Within PET-OMat-S (machine-learned potential), TaPt3 [Pm-3m] (remark: without LO-TO splitting) is found to have a highest optical phonon frequency at Γ of 158 cm-1.
Within HSE06, ZnGaSbS [R3m] is found to have a calculated band gap Eg of 0.63 eV.
SrSnSe2 [Cm] was studied in TASK, where its conduction-band effective mass equals 0.21 m₀.
Within MS-PBEl, Co2PtIr2Al3 [Pmm2] is found to have a magnetic moment per atom of 0.19 μB per atom.
Experiment gives unstrained HgTe (F-43m) a refractive index of 3.7. Within HSE03, cinnabar-type mercury(II) telluride (-2.4% [0001] uniaxial strain) is found to have an onset of the high-absorption region (α ≥ 10/μm) of 2.108 eV, a reflectance at 589 nm of 45.34 %, a refractive index at 589 nm of 5.081, an extinction coefficient κ (λ = 589 nm) of 0.448, a refractive index at 193 nm of 1.120 and an extinction coefficient κ (λ = 193 nm) of 1.649.
Mn5Si3 [P6_3/mcm] (biaxial ε∥ = +0.5%, (0001) plane) was studied in PBEsol, where its E_strain equals 0.658 meV per atom and its average in-plane stress (tensile positive) equals 2.676 GPa.
IrCo5Al6 [Cmmm] was studied in r2SCAN (remark: without LO-TO splitting), where its highest optical phonon frequency at Γ equals 441 cm-1.
Al4InGaP4As2 [Cm] (+4.5% [001] uniaxial strain) was studied in HSE06, where its calculated smallest direct gap equals 2.185 eV.
RhAu [I4_1/amd] was studied in optPBE-vdW, where its mean density of states in a window of roughly ±0.2 eV centred on EF equals 1.189 states/eV per atom, its avg. Fermi velocity vF equals 2.758 10⁵ m/s, its spin polarization ratio near the Fermi energy equals -17.38 % and its maximum local spin moment equals 0.864 μB.
Ru2Cu7Al3 [I-4m2] (biaxial ε∥ = +2%, (001) plane) was studied in BEEF-vdW, where its mean density of states in a window of roughly ±0.4 eV centred on EF equals 0.446 states/eV per atom, its spin polarization ratio near the Fermi energy equals -3.93 % and its maximum local spin moment equals 0.261 μB.
Within PBEsol+D3(BJ), 2H delafossite InAgO2 (remark: doubtful: the gap is so narrow that the bands may be inverted) is found to have a conduction-band effective mass of 0.30 m₀.
Within PBEsol, HfMn2Hg3 [P4/mmm] is found to have a ρ_calc of 13.73 g/cm^3, an avg. NN distance rNN of 2.826 Å, a cell parameter a of 3.253 Å, a unit cell dimension c of 10.17 Å and an average distance from the Hg site to the atoms in its nearest-neighbour shell of 3.010 Å.
Within HLE16, HgInAsSe [R3m] (+3.38% shear, axes [1-100] and [11-20]) (remark: doubtful: so small a gap may close between the k-points) is found to have an onset of the high-absorption region (α ≥ 10/μm) of 1.685 eV, a reflectance at 589 nm of 31.48 %, a refractive index at 589 nm of 3.368, an extinction coefficient κ (λ = 589 nm) of 0.764, a refractive index at 193 nm of 1.399 and an extinction coefficient κ (λ = 193 nm) of 1.410.
Sr6AgPt [R-3] was studied in PBEsol, where its mean density of states in a window of roughly ±0.4 eV centred on EF equals 0.751 states/eV per atom.
MnPbTeO6 [P312] was studied in PET-OMat-S (machine-learned potential) (remark: not the ground state), where its bulk modulus equals 100 GPa.
In experiments on SrRuO3 (Pnma) at ambient pressure, the volume is 12.08 Å³/atom (diffraction). tetragonal monostrontium ruthenate [I4/mcm] (at a pressure of 1.5 GPa) was studied in BEEF-vdW, where its atomic volume equals 12.5 Å³/atom.